Calculated properties

At the HSE06@PBE level, ordered Mg₀.₅Zn₀.₅GeO₃ (space group R3) (biaxial ε_∥ = +1.5%, (0001) plane) shows a calculated lowest direct bandgap of 4.691 eV. At the HSE06@PBE level, a 2D form of GST124 shows a calculated lowest direct bandgap of 0.899 eV. According to HSE06@PBE, clinopyroxene MgGeO3 (space group C2/c) has a calculated lowest direct bandgap of 4.642 eV. Measurements on MgGeO3 (Pbca) find an optical gap of 5.68 eV (polycrystal, 295 K, diffuse reflectance). At the GLLB-SC level, HfSiC₂ (space group P3m1) (biaxial ε_∥ = +1.5%, (0001) plane) shows a calculated lowest direct bandgap of 1.821 eV. According to PBEsol, LiTaS₃ (space group Amm2) has a calculated lowest direct bandgap of 1.204 eV. At the optB88-vdW level, ZrTiS4 (space group P-3m1) shows a calculated lowest direct bandgap of 0.413 eV. According to PBE, LaGaO3 (space group Imma) (+0.75% biaxial strain in the (010) plane) has a calculated lowest direct bandgap of 3.661 eV. Experimentally, unstrained LaGaO3 (orthorhombic perovskite, Pnma) has a band gap of 4.4 eV. At the PBE level, LaLuCO (space group R3m) shows a calculated lowest direct bandgap of 0.294 eV. At the PBE0@PBE level, ordered In₀.₂₅Ga₀.₃₇₅Al₀.₃₇₅N (space group Pm) (biaxial ε_∥ = -1%, (100) plane) shows a calculated lowest direct bandgap of 3.341 eV. At the PBE level, CaZn₃O₄ (space group Cm) shows a calculated lowest direct bandgap of 1.398 eV. According to PBE, Sc₂InN₃ (space group I4/mmm) (biaxial ε_∥ = -1.5%, (001) plane) has a calculated lowest direct bandgap of 0.535 eV. According to HSE06, GeWO₅ (space group I4mm) (under 20 GPa) has a calculated lowest direct bandgap of 3.944 eV. According to PBE0, GeSi₂O₆ (space group C222) (uniaxial [001] strain of +1%, laterally clamped) has a calculated lowest direct bandgap of 7.387 eV. According to PBEsol, Ba₂LaSbO₆ (space group C2/m) (under 12 GPa) has a calculated lowest direct bandgap of 4.565 eV. At the r²SCANh level, tin tetrachloride (space group P2/c) shows a calculated lowest direct bandgap of 3.552 eV. At the GW (G₀W₀@PBE) level, Ga₂AlP₂As (space group P3m1) shows a calculated lowest direct bandgap of 2.353 eV. At the HSE06 level, KAlTi₂O₆ (space group P4/mmm) shows a calculated lowest direct bandgap of 2.677 eV. According to PBE, Ta3NbO10 (space group Pm) (-1.2% biaxial strain in the (010) plane) has a calculated lowest direct bandgap of 2.293 eV. At the PBE+D3(BJ) level, zirconium disulfide (space group P3̄m1) shows a calculated lowest direct bandgap of 1.416 eV. According to HSE06@PBE, ordered HfSnSe₀.₅S₃.₅ (space group P1) (biaxial ε_∥ = +1.5%, (001) plane) has a calculated lowest direct bandgap of 0.617 eV. At the PW91 level, ordered Hf₀.₅Zr₀.₂₅Ti₀.₂₅O₂ (space group P4̄2m) shows a calculated lowest direct bandgap of 3.332 eV. At the HSE06@PBE level, rhombohedral perovskite cesium germanium bromide (+1.5% [0001]/[112̄0] shear strain) shows a calculated lowest direct bandgap of 0.960 eV. According to HSE06@PBE, scheelite-type sodium perrhenate has a calculated lowest direct bandgap of 5.157 eV. According to PBE0, InGaAlSb₃ (space group P3m1) has a calculated lowest direct bandgap of 1.271 eV.